Crystal, Symmetry, System, Theory, Remark, Volume per atom [Å^3/atom], experiment
B20 RuGe, P2_13, +1.5% uniaxial strain along [001], PET-OMat-S (machine-learned potential), -, 14.7, -
In3Al2N2P3, R3m, -3% biaxial strain in the (0001) plane, r2SCAN meta-GGA, -, 18.4, -
Mo3Rh, Pm-3n, -, r2SCAN meta-GGA, -, 15.3, -
AlAsSSe3, P1, -, HSE06 hybrid DFT, -, 27.6, -
FePd4Ni4, C2/m, +1% biaxial strain in the (100) plane, r2SCAN meta-GGA, -, 13.0, -
Na2Al2As3, P2_1/c, +2.4% biaxial strain in the (010) plane, r2SCAN meta-GGA, -, 23.6, unstrained Na2Al2As3 (P21/c): volume 22.70 Å³/atom (diffraction)
xenon (Xe), Fmmm, -, r2SCAN+D4+SOC, -, 69.4, -
Hf4Zr4Mo3WIr4, P-43m, -1.5% biaxial strain in the (001) plane, r2SCAN meta-GGA, -, 17.4, -
SiO2, P6322, -3% uniaxial strain along [1-100], r2SCAN meta-GGA, doubtful: the cell's symmetry or starting geometry may have kept it from a lower structure, 15.3, unstrained SiO2 (P3221): volume 13.03 Å³/atom (diffraction)
In2GaAlP4, R3m, -1.6% biaxial strain in the (0001) plane, GGA-PBEsol, -, 22.3, -
CrNb4, I4/m, -, r2SCAN meta-GGA, -, 16.7, -
TlGaSeTe, P-6m2, -, BEEF-vdW, -, 34.2, -